Calculated properties

LiAmF₄ [#88] / HSE06 / calculated least direct gap: 3.90 eV
CrTiWO6 [P42nm] / HSE06 / calculated least direct gap: 1.10 eV
NaNbTe₂ [#194] / HSE06 / calculated least direct gap: 1.17 eV / calculated band gap with spin-orbit coupling: 0.77 eV / calculated least direct gap with spin-orbit coupling: 1.02 eV
neodymium tantalate [#14] / HSE06 (remark: 4f levels left out) / calculated least direct gap: 5.35 eV / calculated band gap with spin-orbit coupling: 5.14 eV / calculated least direct gap with spin-orbit coupling: 5.26 eV
RbNa₂PmI₆ [#146] / HSE06 (remark: 4f levels left out) / calculated least direct gap: 4.40 eV / calculated band gap with spin-orbit coupling: 4.01 eV / calculated least direct gap with spin-orbit coupling: 4.07 eV
Cs₂N₂Te [#166] / r2SCAN+rVV10 / calculated least direct gap: 1.70 eV / calculated band gap with spin-orbit coupling: 1.39 eV
Pu₂BrCl₅ [#6] / HSE06 / calculated least direct gap: 3.32 eV
K₂FeMo₂O₈·2H₂O [#2] / HSE06 / calculated least direct gap: 3.04 eV
AcVO4 [I41/amd] / HSE06 / calculated least direct gap: 4.74 eV / calculated band gap with spin-orbit coupling: 4.65 eV / calculated least direct gap with spin-orbit coupling: 4.74 eV
K3Pm3NpS8 [R-3m] / HSE06 (remark: 4f levels left out) / calculated least direct gap: 3.05 eV
AuS₂Br₂ [#2] / HSE06 / calculated least direct gap: 1.31 eV / calculated band gap with spin-orbit coupling: 1.26 eV / calculated least direct gap with spin-orbit coupling: 1.33 eV
strontium thioaluminate [#70] / HSE06 / calculated least direct gap: 4.85 eV / calculated band gap with spin-orbit coupling: 4.81 eV
K₂AgNpO₆ [#139] / HSE06 (remark: Its Ag is formally divalent, but has no moment here. Opposed spins weren't tried, and may lie lower and have a far wider gap, so this state and its values may be false) / calculated least direct gap: 2.04 eV / calculated band gap with spin-orbit coupling: 1.96 eV / calculated least direct gap with spin-orbit coupling: 2.06 eV
PrScTeO₆ [#163] / HSE06 (remark: 4f levels left out) / calculated least direct gap: 5.33 eV / calculated band gap with spin-orbit coupling: 5.26 eV / calculated least direct gap with spin-orbit coupling: 5.33 eV
La3CoInS7 [P63] / HSE06 / calculated least direct gap: 2.18 eV
BaNiF5 [P212121] / HSE06 / calculated least direct gap: 3.19 eV
C₂H₉NO₆P₂ [#2] / GW (G₀W₀@r2SCAN) / calculated least direct gap: 9.28 eV / quasiparticle weight at valence top: 0.82 / quasiparticle weight at conduction bottom: 0.87
CaMgP₂Se₆ [#146] / HSE06 / calculated least direct gap: 3.08 eV / calculated band gap with spin-orbit coupling: 3.04 eV
K₂NaSb [#194] / HSE06 / calculated least direct gap: 1.00 eV / calculated band gap with spin-orbit coupling: 0.82 eV / calculated least direct gap with spin-orbit coupling: 0.82 eV
ZnSnSbP [#24] / GW (G₀W₀@HSE06) / calculated least direct gap: 0.65 eV / quasiparticle weight at valence top: 0.76 / quasiparticle weight at conduction bottom: 0.76 / calculated band gap with spin-orbit coupling: 0.55 eV / calculated least direct gap with spin-orbit coupling: 0.55 eV
RbZnMoF₆ [#74] / HSE06 / calculated least direct gap: 3.84 eV
La3ScSe6 [Pnnm] / HSE06 / calculated least direct gap: 0.87 eV / calculated band gap with spin-orbit coupling: 0.81 eV
baddeleyite-type TiO2 [P21/c] / HSE06 / calculated least direct gap: 3.92 eV / calculated band gap with spin-orbit coupling: 3.84 eV; vs observed: TiO2 (anatase, I41/amd): smallest direct gap 3.98 eV (experiment quoted from earlier work); TiO2 (phase not stated): band gap 3.0 eV (bulk)
LiSeF₅ [#9] / r2SCAN / calculated least direct gap: 6.06 eV